Computed values

Ca3Au (Pnma), (100) surface, 7.8 Å film / LDA (VWN) (remark: doubtful) / DOS near E_F (about ±0.2 eV): 0.817 states/eV per atom
HfSn2 (P6222), (0001) surface, 7.7 Å film / DFT-PBE / DOS near E_F (about ±0.2 eV): 0.945 states/eV per atom
TiTaNbC3(1 1 0) (I4mm, No. 107), film thickness 6.7 Å / DFT (LDA) / DOS near E_F (about ±0.2 eV): 0.241 states/eV per atom
MoRu (P-6m2), (11-20) surface, 6.9 Å film / BLYP / DOS near E_F (about ±0.2 eV): 1.166 states/eV per atom
ordered Ta0.5Nb0.5As0.5P0.5(1 0 0) (Imm2, No. 44), film thickness 8.4 Å / DFT-PBE / DOS near E_F (about ±0.2 eV): 0.600 states/eV per atom
Zr2CoP (P21/m), (010) surface, 7.3 Å film / RPBE / DOS near E_F (about ±0.2 eV): 0.872 states/eV per atom
NbVAsP(1 0 0) (Imm2, No. 44), film thickness 8.3 Å / DFT-PBE / DOS near E_F (about ±0.2 eV): 0.996 states/eV per atom
TaW2MoN4 (P3m1, No. 156) / WC / DOS near E_F (about ±0.2 eV): 0.325 states/eV per atom
hexagonal MnCoGe (P6_3/mmc, No. 194) / DFT-PBEsol / DOS near E_F (about ±0.2 eV): 0.774 states/eV per atom / spin polarisation of the electronic states near the Fermi level: -9.36 % / maximum local spin moment: 2.791 Bohr magnetons; vs experiment: ordered moment = 2.4 μB (hexagonal Ni2In-type, for Mn, NMR)
cobalt disilicide (CoSi2), slab model of the (110) surface, t ≈ 8 Å, outermost Si atoms replaced with W / DFT-PBEsol / DOS near E_F (about ±0.2 eV): 0.914 states/eV per atom / spin polarisation of the electronic states near the Fermi level: -11.86 % / maximum local spin moment: 0.266 Bohr magnetons
FePtPd2Ni2 (C2, No. 5) / DFT-PBE / DOS near E_F (about ±0.2 eV): 0.979 states/eV per atom / spin polarisation of the electronic states near the Fermi level: -64.24 % / maximum local spin moment: 3.078 Bohr magnetons
elemental sulfur (S) (Pm-3m, No. 221), (0 0 1)-oriented surface, film thickness 10.2 Å / DFT-PBEsol (remark: doubtful: the cells may differ in a second way, such as a distortion that only some of them made, so their differences needn't come from the stated change) / DOS near E_F (about ±0.2 eV): 0.411 states/eV per atom
PtNi3Al4(1 1 0) (P4/mmm, No. 123), film thickness 8.2 Å / DFT-PBEsol / DOS near E_F (about ±0.2 eV): 0.426 states/eV per atom
La2AgCuSi2 (P-6m2, No. 187) / DFT-PBEsol / DOS near E_F (about ±0.2 eV): 0.652 states/eV per atom
AuPdSn2 (P-3m1, No. 164) / DFT-PBEsol / DOS near E_F (about ±0.2 eV): 0.391 states/eV per atom / mean magnitude of the group velocity on the Fermi surface: 8.872 10⁵ m/s
Hg2AsI (R3m, No. 160) / DFT-PBE / DOS near E_F (about ±0.2 eV): 0.053 states/eV per atom
iron disilicide (FeSi2) (Fm-3m, No. 225), (1 1 1)-oriented surface, film thickness 6.2 Å / RPBE / DOS near E_F (about ±0.2 eV): 0.784 states/eV per atom / maximum local spin moment: 0.000 Bohr magnetons
GaSb (Pa-3), (001) surface, 11.3 Å film / vdW-DF-cx (remark: doubtful) / DOS near E_F (about ±0.2 eV): 0.080 states/eV per atom
HfTiN(1 0 0) (Pmn2_1, No. 31), film thickness 4.7 Å / DFT-PBE / DOS near E_F (about ±0.2 eV): 1.000 states/eV per atom
hcp cobalt metal / LDA (VWN) / DOS near E_F (about ±0.2 eV): 0.883 states/eV per atom / spin polarisation of the electronic states near the Fermi level: -57.34 % / maximum local spin moment: 1.597 Bohr magnetons; vs experiment: ordered moment = 1.71 μB (powder, for Co)
PtPdNi2(1 1 0) (Pmmm, No. 47), film thickness 6.5 Å / DFT-PBE / DOS near E_F (about ±0.2 eV): 1.652 states/eV per atom / spin polarisation of the electronic states near the Fermi level: -69.42 % / maximum local spin moment: 0.946 Bohr magnetons
ordered Hf0.5Ti0.5Si(0 1 0) (P2_1/m, No. 11), film thickness 3.7 Å / DFT-PBEsol / DOS near E_F (about ±0.2 eV): 0.732 states/eV per atom
PtPd, slab model of the (101) surface, roughly 14 Å in thickness, a {111} face of the cubic parent, outermost platinum substituted with gold / DFT-PBE / DOS near E_F (about ±0.2 eV): 1.650 states/eV per atom
CoCuSi2(0 1 0) (Pmn2_1, No. 31), film thickness 15.6 Å / DFT (LDA) / DOS near E_F (about ±0.2 eV): 0.426 states/eV per atom